Simulation summary

Within SevenNet-0 (machine-learned potential), HfPbO3 in Pnma, #62 is found to have a ΔEf of -2.6 eV per atom.
Within PBE+D3(BJ), SnWS4 in P-6m2, #187 is found to have a ΔEf of -0.5 eV per atom.
Within PBE, Nb4Cr2C3 in P-3m1, #164 is found to have a ΔEf of -0.3 eV per atom.
CoMnTi in Imma, #74 was studied in PBEsol, where its ΔEf equals -0.3 eV per atom.
Bi2Te in P4/nmm, #129 was studied in rev-vdW-DF2, where its ΔEf equals 0.1 eV per atom.
Mo2WC3 in P-6m2, #187 was studied in PET-OMAD-S (machine-learned potential), where its ΔEf equals -0.2 eV per atom.
21R-SiC in R3m, #160 was studied in PBE (remark: doubtful: it includes the strain energy of another functional's geometry), where its ΔEf equals -0.3 eV per atom. In the lab, SiC (phase not stated) shows a formation enthalpy of -65.3 kJ/mol (298 K).
Within PBE+U, Al2VO4F in P3_2, #145 is found to have a ΔEf of -2.9 eV per atom.
SiTeI2 in C2/m, #12 was studied in LDA (remark: doubtful: it includes the strain energy of another functional's geometry), where its ΔEf equals -0.2 eV per atom.
VMo2WSO7 in Cm, #8 was studied in LDA (remark: doubtful: it includes the strain energy of another functional's geometry), where its ΔEf equals -2.2 eV per atom.
A two-dimensional crystal of TiSSe was studied in PET-OMat-S (machine-learned potential), where its ΔEf equals -1.2 eV per atom.
Fe3Hf2Si2P2 in Cmce was studied in PBE, where its ΔEf equals -0.8 eV per atom.
WMg2B6 in P6/mmm, #191 was studied in PBEsol, where its ΔEf equals -0.2 eV per atom.
TiHfO4 in R-3m, #166 was studied in PBEsol, where its ΔEf equals -3.2 eV per atom. Experiment gives TiHfO4 (orthorhombic alpha-PbO2 type, disordered, Pbcn) a formation enthalpy of -2034 kJ/mol (powder, 298 K, oxide-melt solution calorimetry with tabulated oxide enthalpies).
Within r²SCAN, TiTa in Pmm2 (remark: doubtful: it includes the strain energy of another functional's geometry) is found to have a ΔEf of 0.1 eV per atom.
Within PET-OMat-S (machine-learned potential), CoCu in Fd-3m is found to have a ΔEf of 0.1 eV per atom.